DFT results

| Formula | Symmetry | Case | Method | Remark | Result | lab value |
|---|---|---|---|---|---|---|
| Fe2IrPd5 | #139 | at 8 GPa | PBE | - | net spin moment 1.02 μB per atom | - |
| cubic PbZrO3 | Pm-3m | - | PET-OMat-S (machine-learned potential) | - | G_Hill 77.78 GPa; polycrystalline Young's modulus (Hill) 199.9 GPa; elastic tensor component C11 292.9 GPa; elastic tensor component C12 86.41 GPa; elastic tensor component C44 64.28 GPa; Poisson's ratio (Voigt–Reuss–Hill average) 0.285 | C11 212.3 GPa (cubic perovskite, single crystal, paraelectric phase, about 151 K above the antiferroelectric transition, Brillouin light scattering), C44 71.3 GPa (cubic perovskite, single crystal, paraelectric phase, about 151 K above the antiferroelectric transition, Brillouin light scattering) |
| InAl2Sb3 | #156 | +0.5% uniaxial strain parallel to [1-100] | PBE | - | lowest optical phonon frequency at Γ (imaginary shown as negative) 37.01 cm^-1 | - |
| TiWNi4 | #216 | - | PET-OMat-S (machine-learned potential) | - | E_form -0.13 eV atom⁻¹ | - |
| GeSiO4 | #65 | +1% isotropic strain within the (001) plane | rigid-ion Morse (force field) | - | average volume per atom 9.0 Å³ per atom | - |
| ZrMoN2 | #174 | - | PBEsol | doubtful | d_avg (Zr site to first-shell neighbours) 2.192 angstrom | - |
| Al4TeSeS2 | Pm | - | LDA | - | average volume per atom 25.0 Å³ per atom | - |
| Ag3Bi2SbS6 | #164 | at 6 GPa | PBE | - | relative volume change -7.629 % | - |
| RuCoNiSi6 | #156 | - | PET-OMat-S (machine-learned potential) | without LO-TO splitting | highest Γ-point phonon frequency 361 cm^-1 | - |
| HfSnSeS3 | - | isolated sheet, -0.8% in-plane uniaxial strain perpendicular to the shortest lattice vector | PBE | doubtful: the gap is so narrow that the bands may be inverted | m_e* 0.33 m_0 | - |
| Cs3TaO8 | I-42m | - | r2SCAN | - | unit cell dimension a 7.443 angstrom; unit-cell parameter c 8.289 angstrom; density ρ 5.118 g/cm^3; mean nearest-neighbor separation 1.918 angstrom; distance from tantalum to the closest atom in its first coordination shell 2.009 angstrom; maximum first-shell Ta–neighbour separation r_max 2.065 angstrom | a = 7.394 Å (powder X-ray diffraction) |
| TiWO5 | #38 | - | LDA | - | lowest optical phonon frequency at Γ (imaginary shown as negative) -266.4 cm^-1 | - |
| Ba3ZrHf2O9 | #65 | - | MACE-MPA-0 (machine-learned potential) | - | lowest optical phonon frequency at Γ (imaginary shown as negative) 76.60 cm^-1 | - |
| Si8C7Ge | Pm | - | r2SCAN | - | E_form -0.09 eV atom⁻¹ | - |
| 3R-MoSSe | R3m | +1% uniaxial strain along [11-20] | GFN1-xTB (tight binding) | - | strain energy per atom 0.750 meV per atom; tension-positive uniaxial stress 1.256 GPa | - |
| SrCaTi2O6 | P4/mmm | on the lattice of SrCaHf2O6 | PBE | - | m_e* 0.64 m_0 | - |